First-principles data

At the GW (G0W0@HSE06) level, In2Ge2O7 (space group C2/m) (under 9 GPa pressure) shows a computed minimum direct energy gap of 5.186 eV. Measurements on In2Ge2O7 (C2/m) at ambient pressure find a band gap of 4.43 eV.
At the HISS level, GaIn4N5 (space group I-4) shows a computed minimum direct energy gap of 1.689 eV and a directionally averaged hole effective mass (harmonic mean) of 0.310 m_0. When Ga0.2In0.8N (alloy, P63mc) is measured, the band gap is 0.98 eV (film, 10 K, photoluminescence).
According to DFT-r2SCAN, Zn2CdMgO4 (space group R3m) (+3% equibiaxial strain in (11-20), other strain components zero) has a computed minimum direct energy gap of 0.710 eV.
At the PBE0 level, ZnMgLi2Na2Te4 (space group Cm) (uniaxially strained by +2.4% along [010]) shows a computed minimum direct energy gap of 2.561 eV.